Calculated properties

According to PBE, B6CrEuRe (Imm2) has a mean atomic volume of 9.8 Å3/atom.
At the r2SCAN level, CuF4K (P2_1/m) shows a mean atomic volume of 14.3 Å3/atom.
At the r2SCAN level, ScF3 (Pnma) shows a mean atomic volume of 10.6 Å3/atom. Experiment gives ScF3 (Pm-3m) a volume of 16.15 Å³/atom (300 K, diffraction).
At the r2SCAN level, Cu3Li8Sb4 (P-43m) (spin polarization neglected) shows a mean atomic volume of 16.6 Å3/atom.
According to r2SCAN, Heusler Rh2MnSn (Fm-3m) has a mean atomic volume of 15.3 Å3/atom. When it is measured, the volume is 15.20 Å³/atom (diffraction).
At the r2SCAN level, PdBeAs (F-43m) shows a mean atomic volume of 15.3 Å3/atom.
According to r2SCANh, LiBO2 (lithium metaborate) (P2_1) has a mean atomic volume of 9.3 Å3/atom. When LiBO2 (P21/c) is measured, the volume is 9.26 Å³/atom (diffraction).
At the r2SCAN level, LiCaAu (Pnma) shows a mean atomic volume of 22.2 Å3/atom.
According to r2SCANh, LiPSr (P6_3/mmc) has a mean atomic volume of 22.1 Å3/atom.
According to r2SCAN, La3Sn2Si (Pnma) has a mean atomic volume of 30.1 Å3/atom.
At the HSE06 level, AgF3 (silver trifluoride) (R-3c) shows a mean atomic volume of 15.2 Å3/atom.
At the r2SCAN level, Co3P (tricobalt phosphide) (Cmcm) shows a mean atomic volume of 11.2 Å3/atom.
At the r2SCAN+U level, CrF4Na (C2) shows a mean atomic volume of 12.3 Å3/atom. When CrF4Na (P21/c) is measured, the volume is 12.66 Å³/atom (diffraction).
At the r2SCAN+rVV10 level, CsHgAs (P63/mmc) shows a mean atomic volume of 34.2 Å3/atom.
At the HSE06+D3 level, Br4PdPt (P2/c) shows a mean atomic volume of 26.6 Å3/atom.
According to r2SCAN+D4, BrF6O2Sb (P2/c) has a mean atomic volume of 14.9 Å3/atom. As measured, BrF6O2Sb (P2/c) has a volume of 15.33 Å³/atom (100 K, diffraction).
According to HSE06, BaCaN4Ti2 (P4mm) has a mean atomic volume of 14.7 Å3/atom.
According to r2SCAN, HBO2 (metaboric acid) (R3) has a mean atomic volume of 7.4 Å3/atom. When HBO2 (P21/c) is measured, the volume is 8.79 Å³/atom (183 K, diffraction).
According to PBE, Ca2Mn3O8 (C2/m) has a mean atomic volume of 11.7 Å3/atom. In experiments on it, the volume is 11.53 Å³/atom (diffraction).
According to r2SCAN, K4V2O7 (potassium pyrovanadate) (P-1) has a mean atomic volume of 17.4 Å3/atom.
According to r2SCAN+U, Co2Ni2O5 (C2/m) has a mean atomic volume of 9.3 Å3/atom.
According to rev-vdW-DF2, AuLuPbSe3 (Cmc2_1) has a mean atomic volume of 26.5 Å3/atom.
According to HSE06, Li4MgSe3 (Imm2) has a mean atomic volume of 20.5 Å3/atom.
According to PBE, BLiPt3 (P-62m) has a mean atomic volume of 14.1 Å3/atom. As measured, it has a volume of 13.63 Å³/atom (diffraction).
At the r2SCAN+rVV10 level, BaGe7P12 (R-3) shows a mean atomic volume of 21.5 Å3/atom.
According to r2SCAN, FeMnPt2 (P4/mmm) has a mean atomic volume of 14.3 Å3/atom.
At the r2SCAN level, Rb2NiSb2 (Cmcm) shows a mean atomic volume of 34.4 Å3/atom.
According to r2SCAN, AgF2 (P41212) has a mean atomic volume of 14.0 Å3/atom. Experimentally, AgF2 (Pbca) has a volume of 13.80 Å³/atom (diffraction).
At the PBE level, Ca2NI (R-3m) shows a mean atomic volume of 23.1 Å3/atom.
According to r2SCAN, YPt2 (Fd-3m) has a mean atomic volume of 18.6 Å3/atom. Experimentally, it has a volume of 18.22 Å³/atom (diffraction).
At the r2SCAN level, C2CoSc (Cc) shows a mean atomic volume of 10.7 Å3/atom.
At the r2SCAN level, AsFeMn4Sb4 (C2/c) shows a mean atomic volume of 20.3 Å3/atom.